DFT results

We ran GAM on monoclinic AgPd2Ba2 [C2/m] and found that its atomic volume is 30 A^3/atom. We ran MACE-MPA-0 (machine-learned potential) on monoclinic MgLiCsO2 [C2/m] and found that its atomic volume is 16 A^3/atom. When hexagonal CuLuO2 [P63/mmc] (under biaxial strain of -1% in the (10-10) plane) is calculated with r2SCAN meta-GGA, the atomic volume is 14 A^3/atom. We ran DFT-LDA on AgAl3 [Cmcm] and found that its atomic volume is 16 A^3/atom. We ran r2SCAN meta-GGA on monoclinic ZnAg2GeS4 [Pc] and found that its atomic volume is 22 A^3/atom. We ran DFT-LDA on tetragonal TcKRb2O4 [I-4] (external pressure of 2.5 GPa) and found that its atomic volume is 17 A^3/atom. We ran r2SCAN meta-GGA on Cu3AsSe4 [I-42m] and found that its atomic volume is 21 A^3/atom. We ran GGA-PBEsol on trigonal Mg2SeS [P3m1] (superlattice period 1 + 1) and found that its atomic volume is 24 A^3/atom. When hexagonal ZrTa3N4 [P-6m2] is calculated with GGA-PBEsol, the atomic volume is 11 A^3/atom. We ran r2SCAN meta-GGA on trigonal AgYSeS [P3m1] (superlattice period 1 + 1) and found that its atomic volume is 25 A^3/atom. When WAl5 [R32] is calculated with GGA-PBEsol, the atomic volume is 15 A^3/atom. We ran optB88-vdW on monoclinic TiZr2Mg3N6 [C2/m] and found that its atomic volume is 11 A^3/atom. We ran SOGGA on orthorhombic AlCuTa [Imma] and found that its atomic volume is 14 A^3/atom. When orthorhombic MgCaC3 [Pmn21] is calculated with PET-MAD-S 1.6 (machine-learned potential), the atomic volume is 15 A^3/atom. We ran HSE06 hybrid DFT on monoclinic In4BNP4 [Cm] and found that its atomic volume is 20 A^3/atom. When orthorhombic Pb3Fe3Ru3TiHf2 [Imm2] is calculated with GGA-PBEsol, the atomic volume is 16 A^3/atom. When monoclinic Nb4V [C2/m] is calculated with PET-OMat-S (machine-learned potential), the atomic volume is 17 A^3/atom. We ran r2SCAN+D3(BJ)-ATM on cubic TaKO3 and found that its atomic volume is 13 A^3/atom. Experiment gives it a volume of 12.69 Å³/atom (298 K, diffraction). We ran r2SCAN meta-GGA on orthorhombic TiZrN2 [Pmmn] and found that its atomic volume is 11 A^3/atom. We ran r2SCAN meta-GGA on orthorhombic Ni2NbSi2 [Fmmm] and found that its atomic volume is 13 A^3/atom. When tetragonal AgY2Li [P4/mmm] is calculated with r2SCAN meta-GGA, the atomic volume is 25 A^3/atom. We ran GGA-PBEsol on monoclinic GaIn2AsSb2 [Cm] and found that its atomic volume is 24 A^3/atom. We ran r2SCAN meta-GGA on tetragonal InScLa2N [P4/mmm] and found that its atomic volume is 24 A^3/atom. When tetragonal AuAsO4 [I-4] is calculated with HSE06 hybrid DFT, the atomic volume is 14 A^3/atom.